DFT results

crystal  space group  system  theory  remark  result  expt.
ThIr₂Si₂  P4/nmm  -1.5% (001) biaxial strain  SevenNet-0 (machine-learned potential)  -  mean atomic volume 17 Å^3/atom  -
InGaAlP₃  Cm  -1% axial strain in the [010] direction  PBE0@PBE  -  calculated band gap 2.8 eV  -
CuInAsCl  R3m  -  PBEsol  -  a-axis length 4.174 angstrom; cell length c 19.61 angstrom; D_calc 4.862 g/cm³; mean nearest-neighbour (NN) spacing 2.418 angstrom  -
ordered Ge₀.₂₅Si₀.₇₅  P-4m2  -1% (100) biaxial strain  PBEsol  -  strain energy per atom 2.603 meV per atom; average in-plane normal stress (+ tensile, − compressive) -2.017 GPa  -
Ga3N2Sb  P3m1  -  PBEsol  -  mean atomic volume 16 Å^3/atom  -
In3GaSe4  Cmmm  +3% uniaxial strain along [001]  PBEsol  doubtful  strain energy per atom 3.137 meV per atom  -
ordered InAl₀.₅Ga₀.₅O₃  R3  -  SevenNet-0 (machine-learned potential)  -  E_form -2.0 eV per atom  -
EuYRu₄Al₆  P6/mmm  -  PET-OMat-S (machine-learned potential)  -  mean atomic volume 18 Å^3/atom  -
KSbSTe  Pmm2  -  rVV10  -  D_calc 4.196 g/cm³; mean nearest-neighbour (NN) spacing 2.939 angstrom; a-axis length 4.311 angstrom; unit cell dimension b 6.140 angstrom; cell length c 14.38 angstrom; mean first-shell distance at the K site 3.090 angstrom  -
CrBN₂  P-6m2  -  rVV10  -  mean atomic volume 13 Å^3/atom  -
Fe₂Co₅Pt₃  P3m1  -  LDA  -  calculated band gap 0.0 eV  -
NiSi (nickel monosilicide)  Pmmn  -1.2% axial strain in the [010] direction  LDA  -  minimum optical phonon frequency ω_min at the Γ point (imaginary modes negative) 193.2 cm^-1  -
La₃Al₃N₂O₆  Cm  -1.5% axial strain in the [010] direction  PBEsol  -  calculated band gap 2.4 eV  -
ordered Ta₀.₅Nb₀.₅WS₄  Pmm2  +4.5% (010) biaxial strain  PBE+D3(BJ)  -  a-axis length 3.377 angstrom; unit cell dimension b 11.80 angstrom; cell length c 5.860 angstrom; D_calc 6.383 g/cm³; mean nearest-neighbour (NN) spacing 2.448 angstrom; minimum first-shell distance around Nb 2.479 angstrom  -
BaFe₂TiO₆  P4/mmm  lattice fixed to that of BaFe₂ZrO₆  PBEsol  doubtful  total magnetic moment per atom 0.5 μ_B/atom  -
CoNi₃Si₈  Pmmm  -  r2SCAN  -  mean atomic volume 13 Å^3/atom  -
1T-hafnium diselenide  P-3m1  -  GW (G0W0 from PBEsol)  -  calculated band gap 0.9 eV  band gap 1.1 eV
ZnGeN₂ (zinc germanium nitride)  R3m  -  SevenNet-0+D3(BJ) (machine-learned potential)  -  mean atomic volume 12 Å^3/atom  ZnGeN2 (Pna21): volume 11.40 Å³/atom (diffraction)
pseudocubic cadmium indium selenide  -  sheared by +4.5% between the [110] and [001] axes  PET-OMAD-S+D3(BJ) (machine-learned potential)  -  strain energy per atom 3.969 meV per atom; shear component of the stress tensor 1.041 GPa  -
Al2PAs  R3m  -  SevenNet-0+D3(BJ) (machine-learned potential)  -  minimum optical phonon frequency ω_min at the Γ point (imaginary modes negative) 95.22 cm^-1  -
ordered Pd₂Si₀.₅Ge₀.₅  P-6m2  -  PBEsol  -  electronic DOS in a window of about ±0.2 eV centered on the Fermi energy 0.481 states/eV per atom  -
rutile (titania)  -  +2.4% (110) biaxial strain  GFN1-xTB (tight binding)  -  mean atomic volume 10 Å^3/atom  unstrained TiO2 (P42/mnm): volume 10.41 Å³/atom (diffraction)
HfZrS4  P3m1  -  GW (G0W0 from PBE)  -  calculated band gap 1.9 eV  -
Sc₂BiAlO₆  R3  lattice fixed to that of Sc₂InAlO₆  RPBE  -  calculated lowest direct band-gap energy E_dir 2.954 eV  -
C15 HfV₂  -  -  WC  -  electronic DOS in a window of about ±0.2 eV centered on the Fermi energy 2.139 states/eV per atom  -
Cs₂SnAs₂  Ibam  -  r2SCAN  -  a-axis length 7.817 angstrom; unit cell dimension b 14.86 angstrom; cell length c 6.994 angstrom; D_calc 4.370 g/cm³; mean nearest-neighbour (NN) spacing 3.107 angstrom  a = 7.733, b = 14.657, c = 6.953 Å (diffraction, on the paper's own axes)
FeSe (iron(II) selenide)  -  nanosheet, -1% in-plane biaxial strain  PBEsol  doubtful  calculated band gap 0.0 eV  -
GeSi₁₁  Cm  -  RPBE  doubtful  CBM effective mass 0.29 m₀  -
WZ indium(III) arsenide  -  -  PBE  -  single-crystal elastic constant C44 20.62 GPa; Poisson's ratio (Voigt–Reuss–Hill average) 0.286; calculated Vickers hardness (empirical relation) 3.737 GPa; vL (polycrystal) 3.926 km s⁻¹; transverse wave speed cT in a polycrystalline solid 2.149 km s⁻¹; Debye temperature (elastic) 231.2 K  InAs (F-43m): Poisson's ratio 0.28 (polycrystal), longitudinal speed of sound 4.2 km/s, transverse speed of sound 2.35 km/s; InAs (sphalerite, F-43m): Vickers hardness 3.3 GPa, Debye temperature 249 K
Hf₂ZrGeO₈  Pmm2  -  PBEsol  -  E_form -2.9 eV per atom  -
ordered Zr₀.₅Ti₀.₅Si  Cmmm  -  PBEsol  -  electronic DOS in a window of about ±0.2 eV centered on the Fermi energy 0.557 states/eV per atom  -
TaNbVN₃  P3m1  +2% axial strain in the [1-100] direction  MS2  -  calculated band gap 0.0 eV  -